1. MoCo2 in Cmcm, at 5 GPa: HISS+SOC cell volume per atom 12 A^3/atom
2. NaCl-type cadmium sulphide, +3% strain applied along the [001] axis: mBEEF cell volume per atom 21 A^3/atom; vs expt.: unstrained CdS (F-43m): volume = 24.81 Å³/atom (diffraction)
3. InNi₂PdSb in P3m1, P = 10 GPa: AM05 cell volume per atom 15 A^3/atom
4. CuLaS₂ in P3m1: r2SCAN meta-GGA cell volume per atom 23 A^3/atom; vs expt.: CuLaS2 (P21/c): volume = 20.86 Å³/atom (diffraction)